We ran r2SCAN meta-GGA on LaSeH [P-6m2] and found that its calculated E<sub>gap</sub> is 2.33 eV.
When ScAgV<sub>2</sub>O<sub>7</sub> [C2] (-1.6% uniaxial deformation along [100]) is calculated with HSE06 hybrid DFT, the calculated E<sub>gap</sub> is 3.42 eV.
We ran r2SCAN+D3(BJ) on CuAgC<sub>8</sub>P<sub>6</sub> [Cm] and found that its D<sub>calc</sub> is 2.500 g/cm^3, its mean distance to the closest neighbouring atom is 1.579 Å, its lattice parameter a is 12.89 Å, its unit cell dimension c is 6.684 Å, its β (conventional cell) is 120.1 deg and its average distance from the P site to its first coordination shell is 1.569 Å.
We ran WC on RbInS<sub>2</sub> [R-3m] (remark: doubtful: it includes the strain energy of another functional's geometry) and found that its formation energy per atom is -0.92 eV atom⁻¹.
We ran evGW0@PBEsol on C2H4N4 [P21/c] (at 0.5 GPa) and found that its calculated direct gap E<sub>g</sub>,dir is 7.820 eV.
When YPd<sub>5</sub>Se [P4/mmm] (-1.5% uniaxial deformation along [001]) is calculated with r2SCAN meta-GGA (remark: doubtful: the k-mesh, or the interpolation on it, may be too coarse), the electronic density of states near the Fermi level (within about 0.2 eV) is 0.451 states/eV per atom.
When MnSe (P63mc) is measured, the volume is 24.70 Å³/atom (diffraction). We ran MACE-MPA-0 (machine-learned potential) on MnSe (manganese(II) selenide) [P6<sub>3</sub>/mmc] and found that its volume is 20.1 Å³/atom.
We ran r2SCAN meta-GGA on Y<sub>3</sub>PdNiCuGa<sub>3</sub> [P-6] (in the Y<sub>3</sub>PdNiCuAl<sub>3</sub> lattice) and found that its electronic density of states near the Fermi level (within about 0.2 eV) is 0.663 states/eV per atom.